DFT results

At the PBEsol level, Ir shows a density of states within about 0.4 eV of the Fermi level of 0.932 states/eV per atom, a Drude plasma energy (mean over directions) of 10.68 eV and a resistivity times mean free path, ρλ (mean over directions) of 3.680 10⁻¹⁶ Ω m². In experiments on Ir (Fm-3m), the product of resistivity and mean free path is 3.8 10⁻¹⁶ Ω m² (film, 295 K, by Fuchs' model, Fuchs-Sondheimer fit of resistivity against thickness).

At the PBE level, Ag1 Co1 Fe2 (Pmmm, #47) shows a density of states within about 0.4 eV of the Fermi level of 0.827 states/eV per atom, a spin polarisation near the Fermi level of -57.71 % and a largest spin moment on one atom of 2.694 μB.

At the LDA level, Nb1 Ru2 Ti1 (P4/mmm, #123) shows a density of states within about 0.4 eV of the Fermi level of 0.741 states/eV per atom.

At the PBEsol level, Ge2 Si1 Sn1 (P3m1, #156) shows a density of states within about 0.4 eV of the Fermi level of 0.093 states/eV per atom.

According to PBEsol, rutile VO2 (P42/mnm, #136) has a density of states within about 0.4 eV of the Fermi level of 0.537 states/eV per atom, a spin polarisation near the Fermi level of 74.27 % and a largest spin moment on one atom of 1.002 μB.

According to r2SCAN, Ag1 Au1 O4 Tl2 (P-6m2, #187) (remark: doubtful) has a density of states within about 0.4 eV of the Fermi level of 0.132 states/eV per atom.

According to r2SCAN, Ni1 Pd1 Se2 Te2 (P2, #3) (superlattice period 2 + 2) has a density of states within about 0.4 eV of the Fermi level of 0.454 states/eV per atom.

According to LDA, C2 Ga1 In1 Mn6 (Fm-3m, #225) (superlattice period 1 + 1) has a density of states within about 0.4 eV of the Fermi level of 0.969 states/eV per atom, a spin polarisation near the Fermi level of -15.60 % and a largest spin moment on one atom of 1.236 μB.